Computed values

Task: estimate the HSE06+D3(BJ) result for InSbS₃ (#156) (on the lattice of InSbSe3).
Answer: calculated lowest direct bandgap 1.597 eV and direction-averaged hole mass mh (harmonic mean) 0.766 m0

Q: What does r2SCAN give for Mg3VO4 (Cmmm)?
A: The G_VRH is 129.3 GPa, the aggregate Young's modulus Y (VRH) is 311.7 GPa, the Poisson's ratio (Voigt–Reuss–Hill average) is 0.205, the polycrystalline longitudinal sound velocity is 9.182 km/s, the transverse acoustic velocity vT in polycrystalline form is 5.591 km/s and the elastic Debye temperature θD is 870.5 K.

Q: What does TPSS give for ordered In₀.₄Al₀.₆P (#160) (+1% biaxial strain in the (0001) plane)?
A: The direction-averaged hole mass mh (harmonic mean) is 0.321 m0.

Q: What does r2SCAN give for CdZn₃Se₃Te (#160)?
A: The enthalpy of formation is -0.73 eV atom⁻¹.

Q: What does rev-vdW-DF2 give for the indium gallium sulfide InGaS₃ (#36)?
A: The electron effective mass is 0.19 m0.

Task: estimate the PBEsol result for the Cr-Co-Fe compound CrCoFe₆ (#139) (remark: doubtful).
Answer: G_VRH 93.80 GPa, aggregate Young's modulus Y (VRH) 246.3 GPa, Poisson's ratio (Voigt–Reuss–Hill average) 0.313, polycrystalline longitudinal sound velocity 6.371 km/s, transverse acoustic velocity vT in polycrystalline form 3.323 km/s and elastic Debye temperature θD 499.3 K

Q: What does LDA give for Li2Lu2Pd2SnSi (R3m)?
A: The calculated lowest direct bandgap is 0.965 eV.

Task: estimate the PBEsol result for CrHfF6 (I4/mmm) (at 6 GPa).
Answer: volume strain εV -6.764 %

Q: What does HSEsol give for MgZn₅Se₂Te₄ (#156) (on the lattice of MgCd5Se2Te4)?
A: The calculated lowest direct bandgap is 1.167 eV.

Q: What does optB88-vdW give for cubic SrTiO3 (Pm-3m) (-2.4% biaxial strain in the (111) plane)?
A: The atomic volume is 11.8 Å3/atom.
In the lab, unstrained SrTiO3 (Pm-3m) shows a volume of 11.91 Å³/atom (diffraction).

Task: estimate the rev-vdW-DF2 result for the hafnium hydride HfH₄ (#15) (at 2 GPa).
Answer: density of electronic states g(E) within roughly 0.2 eV on either side of the Fermi level 0.058 states/eV per atom

Q: What does PBEsol give for the Mn-Fe-Co-Ni compound MnFeCoNi (#160) (+1.5% biaxial strain in the (0001) plane)?
A: The atomic volume is 10.6 Å3/atom.

Q: What does HSE06 give for the Mg-Pt-Al compound Mg₂PtAl (#194)?
A: The enthalpy of formation is -0.80 eV atom⁻¹.

Q: What does r2SCAN give for the lithium calcium lutetium fluoride LiCaLuF₆ (#143)?
A: The atomic volume is 11.2 Å3/atom.

Task: estimate the r²SCAN+D3(BJ) result for C₄H₁₂F₄O₂Se₂Sn₂ (#2) (at 4 GPa) (remark: doubtful: two programs disagree under rVV10).
Answer: shortest center-to-vertex distance in the F coordination polyhedron 2.042 Å

Task: estimate the PBEsol result for the rhodium bismuth selenide RhBiSe (#198) (at 3 GPa).
Answer: atomic volume 20.2 Å3/atom

Task: estimate the r²SCAN+D3(BJ) result for SbSe₂ (#194).
Answer: enthalpy of formation 0.02 eV atom⁻¹

Q: What does r2SCAN give for W5Mn3 (I4/mmm) (remark: doubtful; without LO-TO splitting)?
A: The highest optical phonon frequency at Γ is 238 cm^-1.

Q: What does r2SCAN give for the barium strontium nickel oxide Ba₃SrNi₄O₈ (#44) (+0.5% uniaxial strain along [001])?
A: The unit-cell parameter a is 5.661 Å, the lattice parameter b is 9.465 Å, the c is 9.138 Å, the density is 5.850 g cm⁻³, the average nearest-neighbor distance is 2.076 Å and the shortest center-to-vertex distance in the O coordination polyhedron is 1.875 Å.

Q: What does SevenNet-0 (machine-learned potential) give for ordered Hf₀.₇₅Ti₀.₂₅Pd₃ (#164) (remark: without LO-TO splitting)?
A: The highest optical phonon frequency at Γ is 197 cm^-1.

Q: What does RPA@r²SCAN give for AlB₂N₂As (#44) (remark: doubtful: it includes the strain energy of another functional's geometry)?
A: The enthalpy of formation is -0.48 eV atom⁻¹.

Task: estimate the GW (G₀W₀@PBEsol) result for CsLiO₈BrCl (#160).
Answer: calculated lowest direct bandgap 6.593 eV and median optical transition energy 15.24 eV

Q: What does r2SCAN give for the aluminum gallium tin oxide Al₂Ga₂SnO₈ (#12) (remark: doubtful)?
A: The direction-averaged hole mass mh (harmonic mean) is 3.396 m0.

Task: estimate the SevenNet-0 (machine-learned potential) result for the indium ruthenium oxide InRuO₃ (#62).
Answer: atomic volume 11.6 Å3/atom

Task: estimate the HSE06 result for W₂MoSe₄Te₂ (#187).
Answer: calculated lowest direct bandgap 1.285 eV

Task: estimate the BLYP result for the Ru-Rh-Ni-Cu compound RuRhNiCu (#35).
Answer: density of electronic states g(E) within roughly 0.2 eV on either side of the Fermi level 1.396 states/eV per atom and average Fermi velocity 2.715 10⁵ m/s

Task: estimate the MACE-MPA-0+D3(BJ) (machine-learned potential) result for the zinc telluride ZnTe (+3.6% shear strain between [110] and [001]).
Answer: E_strain 3.372 meV atom⁻¹ and τ_shear 1.048 GPa

Q: What does HSE06 give for the Sr-Pt-Sn compound SrPtSn (#198)?
A: The calculated E_gap is 0.00 eV.

Q: What does r²SCAN+D3(BJ) give for Zr₂Sn₂S₇Se (#156)?
A: The electron effective mass is 0.64 m0.

Q: What does PBEsol give for the Sc-Ir-Pd compound Sc₄Ir₃Pd (#65)?
A: The atomic volume is 16.5 Å3/atom.

Q: What does GW (G₀W₀@r²SCAN) give for the cadmium lead zinc oxide CdPb₃Zn₂O₆ (#35)?
A: The calculated lowest direct bandgap is 2.189 eV.

Task: estimate the HSE06 result for the magnesium silver zirconium selenide MgAg₂ZrSe₄ (#82).
Answer: atomic volume 27.7 Å3/atom